Simulation summary

Pb₄C₃Ge [Amm2, no. 38] was studied in MACE-MPA-0 (machine-learned potential), where its formation energy from the elements equals 1.20 eV/atom.
InScO₃ [R3c, no. 161] was studied in r²SCAN (remark: without LO-TO splitting), where its ω_max(Γ) equals 637 cm-1.
PtSeTe [P3m1, no. 156] (at a pressure of 1.5 GPa) was studied in r2SCAN+rVV10, where its DOS near EF (about ±0.2 eV) equals 0.295 states/eV per atom and its Fermi velocity averaged over the Fermi surface equals 5.155 10⁵ m/s.
Within HSE06@PBE, BIn₂N₃ [P3m1, no. 156] is found to have a calculated E_gap of 1.27 eV.
fluorite-type GeO₂ was studied in r²SCAN, where its average volume per atom equals 8.9 A^3/atom. Measurements on GeO2 (P42/mnm) find a volume of 9.26 Å³/atom (diffraction).
RuZrSr₂O₆ [I4/m, no. 87] was studied in LDA, where its calculated E_gap equals 0.00 eV.
Within r²SCAN, SnCSi₂O₈ [C2, no. 5] is found to have an average volume per atom of 12.0 A^3/atom.
Within CHGNet 0.3.0 (machine-learned potential), CuCd₂MgO₄ [R3m, no. 160] (remark: without LO-TO splitting) is found to have an ω_max(Γ) of 500 cm-1.